{"compound": "Pb2SeTe", "space_group": "R-3m", "system": "(11-20) surface, 4.4 Å film", "method": "DFT (PBEsol)", "surface formation energy [J m-2]": 0.27}
{"compound": "orthorhombic ordered ThSi0.5Ge0.5", "space_group": "Pmc2_1, no. 26", "method": "r2SCAN meta-GGA", "formation energy per atom [eV/atom]": -0.76}
{"compound": "orthorhombic YScAl2N4", "space_group": "Pmm2, no. 25", "method": "HSE06 hybrid DFT", "computed bandgap energy [eV]": 1.83}
{"compound": "ilmenite-type LiNbO3", "system": "neutral Nb_i center, cell size N_atoms = 40", "method": "DFT (PBEsol)", "total magnetization of the cell [Bohr magnetons]": 1.001, "maximum site-projected spin moment [Bohr magnetons]": 0.218}
{"compound": "hexagonal diamond Si", "system": "neutral Si_i center, relative to the pure elements, supercell of 36 atoms", "method": "GFN1-xTB (tight binding)", "E_f [eV]": 2.76}
{"compound": "Na6AsPS8", "space_group": "P-4", "system": "neutral As-on-S antisite (next to 1 P), 32-atom cell", "method": "DFT-LDA", "total magnetization of the cell [Bohr magnetons]": 1, "maximum site-projected spin moment [Bohr magnetons]": 0.255}
{"compound": "InGaO3", "space_group": "R3c", "method": "DFT (PBEsol)", "cell volume per atom [Å³ per atom]": 11.0, "measured": "InGaO3 (P63/mmc): volume 11.42 Å³/atom (diffraction)"}
{"compound": "orthorhombic Fe3Co2Ni", "space_group": "Cmmm, no. 65", "method": "DFT (PBE)", "magnetic moment per atom [μB/atom]": 2.06}
{"compound": "orthorhombic ordered Si0.5Sn0.5", "space_group": "Imm2, no. 44", "system": "(010) facet, hydrogen-terminated film, 6.3 Å thick", "method": "DFT-LDA", "EA [eV]": 4.04}
{"compound": "alpha-Ta2C", "space_group": "P-3m1", "system": "(10-10) surface, 8.1 Å film", "method": "PET-OMat-S (machine-learned potential)", "surface formation energy [J m-2]": 3.22}
{"compound": "cubic SnO2", "space_group": "Pa-3, no. 205", "system": "(001) facet, 10.2 Å thick film", "method": "DFT (PBEsol)", "surface formation energy [J m-2]": 1.61}
{"compound": "B2 GdZn", "method": "DFT (PBE)", "cell length a [Å]": 3.607, "mass per unit volume [g/cc]": 7.880, "avg. NN distance r_NN [Å]": 3.123, "closest atom–atom distance [Å]": 3.123, "measured": "a = 3.602 Å (CsCl type), density 7.923 g/cm³ (CsCl type, powder, 302 K, X-ray diffraction)"}